First-principles data

- NaSc2FeO6 (space group R-3): DFT (PBEsol) cell volume per atom 11.4 Å³/atom
- Hf2TiSe6, two-dimensional crystal, +1% uniaxial strain along a shortest lattice vector: DFT (PBEsol) valence band maximum below the vacuum level 5.35 eV
- 2H-copper aluminum oxide (space group P6_3/mmc): DFT (PBEsol) lowest zone-center optical phonon frequency (negative if imaginary) 72.47 cm⁻¹, mean electronic dielectric constant ε_∞ 5.653, isotropically averaged refractive index n(λ → ∞) 2.378, signed birefringence (n_ε − n_ω) -0.348 [experiment: CuAlO2 (R-3m): electronic permittivity = 5.1 (single crystal, in the basal plane, fit to refractive-index dispersion from interference fringes)]
- LiLaPbP2 (space group Pmmm), -2.25% biaxial strain in the (001) plane: vdW-DF-cx computed electronic band gap 0.00 eV
- Cr2PCl (space group P4mm): DFT (PBE) computed electronic band gap 0.00 eV
- ordered In0.5Ga0.5AlSe3 (space group Cm), +2.4% biaxial strain in the (001) plane: PET-MAD-S 1.6+D3(BJ) (machine-learned potential) strain energy E_s 7.859 meV/atom, direction-averaged in-plane stress σ_ip (positive for tension) 1.882 GPa
- MoAl3 (space group P4/mmm), on the lattice of CoAl3: PBEsol+SOC DOS near E_F (about ±0.2 eV) 0.527 states/eV per atom, average v_F 5.344 10⁵ m/s
- gamma-iron: SevenNet-0 (machine-learned potential) (remark: not the ground state) bulk modulus B_0 36 GPa [experiment: bulk modulus = 127 GPa (fcc, zero-pressure term of linear pressure fit, synchrotron X-ray diffraction)]